At the DFT-r2SCAN level, Mn4Cu3As4 (space group I-42m, #121) shows a total magnetic moment per atom of 0.00 μB per atom.
At the DFT-r2SCAN level, In2O3: In2O3 with 1 N, 2 O and 1 H added, structure 47ab47 shows an E − E_initial of -0.86 eV.
At the DFT-r2SCAN level, La2PaPO4 (space group R-3m, #166) shows a crystallographic density Dx of 7.23 g/cm^3, an energy above the convex hull of competing phases of 45 meV/atom and a cohesive energy of 7.01 eV/atom.
At the DFT-r2SCAN level, Mg3Ir8Tl4Sn3 (space group P4/mmm) shows a computed E_gap of 0.00 eV.
At the r2SCAN+rVV10 level, Cs6Pb2O5 (space group C2/m, #12) shows a total magnetic moment per atom of 0.00 μB per atom.
At the DFT-HSE06 level, NbSe2Br2 (space group C2/m, #12) shows a computed E_gap of 1.73 eV.
According to DFT-HSE06, Cs6LaSc(AsO4)4 (space group P2/m, #10) has a computed E_gap of 5.78 eV.
At the r2SCAN+rVV10 level, sodium yttrium chloride (space group R3, #146) shows a total magnetic moment per atom of 0.00 μB per atom.
At the the learned potential PET-MAD, at DFT's structures level, ThSe3 (space group P21/m) shows a MLIP formation energy of -1.645 eV/atom.
According to DFT-HSE06, K2TiTeO6 (space group R3, #146) has a computed E_gap of 4.13 eV.
At the DFT-r2SCAN level, Na3Y2Th (space group P-3m1, #164) shows a total magnetic moment per atom of 0.00 μB per atom.
According to r2SCAN+rVV10, ZnGaON (space group Pmc21, #26) has a crystallographic density Dx of 5.91 g/cm^3, an energy above the convex hull of competing phases of 68 meV/atom and a cohesive energy of 4.21 eV/atom.
At the DFT-r2SCAN level, the BaTh2As3(01-11) surface (space group P-3m1, #164) shows an electron work function of 2.50 eV.
At the DFT-r2SCAN level, yttrium oxycarbonate (space group C2/c, #15) shows a total magnetic moment per atom of 0.00 μB per atom.
According to r2SCAN, GaN:Mg ([Mg] = 10^16.4 cm⁻³, growth temperature 1000 °C, anion share 1) has a Fermi level at room temperature of 0.234 eV and an acceptor level above the valence band maximum of 0.218 eV.
At the r2SCAN+rVV10 level, the ZrHg(110) surface (space group P4/mmm, #123) shows an electron work function of 3.97 eV.
According to DFT-PBEsol, NdCuSi (space group I41md, #109) has a volume per atom of 19.6 A^3/atom. As measured, NdCuSi (P63/mmc) has a volume of 20.01 Å³/atom (diffraction).
According to DFT-PBE, the NC–Si–CH2–Si–F surface dimer has a destabilization energy from strain and crowding of 0.54 eV per dimer.
According to DFT-PBE, YRu2Si2 (space group I4/mmm) has a formation energy of -0.90 eV/atom.
According to DFT-r2SCAN, NpAl2 (space group Fd-3m) has a formation energy of -0.44 eV/atom.
At the r2SCAN+rVV10 level, cubic perovskite KPaO3 shows a crystallographic density Dx of 6.44 g/cm^3, an energy above the convex hull of competing phases of -62 meV/atom and a cohesive energy of 6.66 eV/atom.
According to DFT-r2SCAN, sodium orthovanadate (space group Pmn21, #31) has a volume per atom of 14.7 A^3/atom.
According to DFT-r2SCAN, LaRh2P2 (space group P4/nmm, #129) has a crystallographic density Dx of 7.96 g/cm^3, an energy above the convex hull of competing phases of 0 meV/atom, a cohesive energy of 5.55 eV/atom and a D(EF) of 0.50 per eV per atom.
At the DFT-r2SCAN level, LiCuTiF6 (space group P312, #149) shows a crystallographic density Dx of 3.95 g/cm^3, an energy above the convex hull of competing phases of 56 meV/atom and a cohesive energy of 4.73 eV/atom.
According to DFT-r2SCAN, Os3IrB4 (space group P-6m2) has a crystallographic density Dx of 16.10 g/cm^3, a cohesive energy of 7.28 eV/atom and a D(EF) of 0.237 per eV per atom.
According to r2SCAN+U, 12R-BaFeO3 (space group R-3m) has a total magnetic moment per atom of 0.50 μB per atom. Measurements on BaFeO3 (cubic perovskite, Pm-3m) find a saturation moment per atom of 0.7 μB (powder, in a saturating field, magnetisation).
At the r2SCAN+D4 level, the (001) surface of HfNI (space group Pmmn) shows an ionization potential of 6.02 eV.
At the DFT-r2SCAN level, Rh2In2Pb (space group P-3m1, #164) shows a formation energy of -0.29 eV/atom.
According to vdW-DF-cx, AcInI (space group P-3m1) has a crystallographic density Dx of 6.78 g/cm^3 and a D(EF) of 0.086 per eV per atom.
According to DFT-r2SCAN, RhPbP (space group P4/nmm, #129) has a formation energy of -0.32 eV/atom.
According to HSE06 defect energies in mass action, GaSe:Cd ([Cd] = 10^17 cm⁻³, growth temperature 700 °C, anion share 1) has a log₁₀ of the hole density in cm⁻³ of 15.79, a log10 of the compensating charge concentration in cm⁻³ of 13.85 and a dopant chemical potential relative to saturation of 0.188 eV.
According to HSE06+D3, Tl2ZnTe2 (space group P-4m2, #115) has a total magnetic moment per atom of 0.00 μB per atom.